ScAl4BN6 in P3m1; SevenNet-l3i5 (machine-learned potential); volume per atom 11 Å3/atom
aluminum antimonide in Cmcm; PET-OMat-S (machine-learned potential); volume per atom 25 Å3/atom [observed: AlSb (F-43m): volume = 28.86 Å³/atom (diffraction)]
NaLiMg2F6 in Amm2, -1% biaxial strain in the (100) plane; PBEsol; volume per atom 10 Å3/atom
Co2SSb2O in Pm; PET-OMAD-S (machine-learned potential); volume per atom 15 Å3/atom